DFT results

When Ga5 In1 N6 in No. 156 is calculated with r2SCAN, the calculated largest gap near E_F is 1.188 eV and the calculated energy of the lowest unoccupied state relative to the highest occupied state is 1.188 eV. When Co1 Cu5 S8 in No. 166 is calculated with r2SCAN, the density of states within about 0.4 eV of the Fermi energy is 0.699 states/eV per atom and the mixing energy relative to Co₃S₄ and Cu₃S₄ in the Fd3̄m structure is -43.38 meV per atom. When a neutral Se vacancy in PbMgSeTe in R3m (28-atom cell, from the pure elements) is calculated with PW91, the E_form is 2.58 eV. We ran LDA on the (1 0 0) indium bismuthide surface in No. 129 (t_film = 9.8 Å) and found that its workfunction is 4.11 eV. We ran MACE-MPA-0 (machine-learned potential) on a neutral Y-on-Sc antisite (site 1 of 2) in YGaSc4N6 in P2/m (24-atom cell, from the pure elements) and found that its E_form is 0.72 eV. When a (110) film of HgTe (about 12 Å thick, with Se for the outermost Te) is calculated with PBEsol, the calculated energy band gap is 0.21 eV. When a Hg-on-Ga substitution in Cr3 Ga1 in No. 223 (with 25% mercury) is calculated with PBEsol, the cell length a is 4.599 Å, the ⟨d_NN⟩ (dopant site, 12-fold coordination) is 2.646 Å and the change in cell volume per atom is 3.616 %. When the (0 1 0) Pt1 Ru2 surface in No. 71 (t_film = 7.6 Å) is calculated with SevenNet-l3i5 (machine-learned potential), the surface energy is 2.65 J/m². Experimentally, S1 Sb2 Se2 (Pnma) has a = 11.69, b = 3.936, c = 11.533 Å (300 K, powder XRD, on the paper's own axes). When S1 Sb2 Se2 in No. 62 is calculated with PBE+D3(BJ), the mass per unit volume is 5.636 g/cm^3, the average distance from each atom to its closest neighbor is 2.634 Å, the cell length a is 11.55 Å, the cell length b is 3.944 Å, the lattice constant c is 11.21 Å and the average nearest-neighbor distance for selenium atoms is 2.674 Å. We ran PET-OMat-S (machine-learned potential) on a neutral interstitial H atom in niobium dioxide in No. 88 (supercell of 24 atoms, under niobium-rich conditions) and found that its E_form is 0.71 eV. We ran WC on Fe1 O6 Sb2 Sc1 in No. 160 (remark: not the ground state) and found that its highest spin magnetic moment among all atomic sites is 3.695 Bohr magnetons. When Si4 Ti1 V1 in No. 38 is calculated with LDA, the V/N is 13.0 Å^3/atom. We ran PBE+D3(BJ) on ordered KI₀.₅Cl₀.₅ in No. 123 and found that its mixing energy relative to KI and KCl in the Fm3̄m structure is 53.60 meV per atom. When the (110) surface of rock-salt RbBr in Fm-3m (14.5 Å film) is calculated with r2SCAN, the ionization potential (IP) is 5.76 eV. We ran HSE06@PBE on 2H-molybdenum disulphide in No. 194 (at a (0001) biaxial strain of +1.5%) and found that its calculated largest gap near E_F is 1.247 eV and its calculated energy of the lowest unoccupied state relative to the highest occupied state is 1.247 eV. When the (11-20) surface of α-NaFeO2-type SrHfN2 in R-3m (4.9 Å film) is calculated with HSE06@PBE, the calculated lowest direct band-gap energy E_dir is 1.170 eV.